Simulation summary

| Compound | Case | Functional | Density of states within about 0.2 eV of the Fermi level [states/eV per atom] | Mean Fermi velocity [10⁵ m/s] | Drude plasma energy (mean over directions) [eV] | Drude plasma energy (in the basal plane) [eV] | Drude plasma energy (along c) [eV] | Resistivity times mean free path, ρλ (mean over directions) [10⁻¹⁶ Ω m²] | experiment |
|---|---|---|---|---|---|---|---|---|---|
| bcc niobium | -1.5% uniaxial strain along [001] | DFT (PBEsol) | 1.505 | 5.654 | 9.454 | 9.389 | 9.581 | 3.818 | unstrained Nb (Im-3m): plasma energy = 7.21 eV (from infrared Drude fit, optical), plasma energy = 7.91 eV (from infrared Drude fit, optical), product of resistivity and mean free path = 3.7 10⁻¹⁶ Ω m² (the empirical constant of Goodman and Kuhn) |